hybrid DFT (HSE06) run on BeGaAl2GeN5 (space group Cmc21) finished: calculated least direct gap = 3.98 eV, calculated band gap with spin-orbit coupling = 3.98 eV
hybrid DFT (HSE06) run on GeS (space group P6₃mc) finished: calculated least direct gap = 0.78 eV [observed: GeS (Pnma): smallest direct gap = 1.6 eV (single crystal, room-temperature absorption)]
hybrid DFT (HSE06) run on AlGaMg₄LiNaTe₈ (space group P-42m) finished: calculated least direct gap = 2.88 eV, calculated band gap with spin-orbit coupling = 2.57 eV
hybrid DFT (HSE06) run on Lu2Mn3O7 (space group Pnnm) finished: calculated least direct gap = 2.36 eV
hybrid DFT (HSE06) run on Mg₂ScO₅B (space group Pbam) finished: calculated least direct gap = 6.61 eV
hybrid DFT (HSE06) run on TiHfO₄ (space group P2₁/c) finished: calculated least direct gap = 4.71 eV
hybrid DFT (HSE06) run on GdMgAlO4 (space group Pmc21) finished: calculated least direct gap = 4.52 eV
hybrid DFT (HSE06) run on PaLiO₃ (space group I4₁/amd) finished: calculated least direct gap = 4.37 eV
hybrid DFT (HSE06) run on ZnMgSe₂ (space group P-4m2) finished: calculated least direct gap = 2.79 eV, calculated band gap with spin-orbit coupling = 2.65 eV
hybrid DFT (HSE06) run on AgCsTeS₃ (space group P2₁/c) finished: calculated least direct gap = 2.79 eV
hybrid DFT (HSE06) run on CdZnO2 (space group Pna21) finished: calculated least direct gap = 1.61 eV, calculated band gap with spin-orbit coupling = 1.60 eV
hybrid DFT (HSE06) run on HfPrO₃F (space group Fd-3m) (remark: 4f levels left out) finished: calculated least direct gap = 5.57 eV
hybrid DFT (HSE06) run on K2MgSn (space group P63/mmc) finished: calculated least direct gap = 0.14 eV, calculated band gap with spin-orbit coupling = 0.00 eV
r2SCANh run on MnBaO₂ (space group P3₁21) finished: calculated least direct gap = 2.58 eV, calculated band gap with spin-orbit coupling = 2.34 eV, density = 5.42 g/cm³, energy above competing phases = -11 meV/atom
hybrid DFT (HSE06) run on OsRuTe₄ (space group P2₁/c) finished: calculated least direct gap = 0.70 eV, calculated band gap with spin-orbit coupling = 0.45 eV
hybrid DFT (HSE06) run on ZrBr₂ (space group P-1) finished: calculated least direct gap = 1.12 eV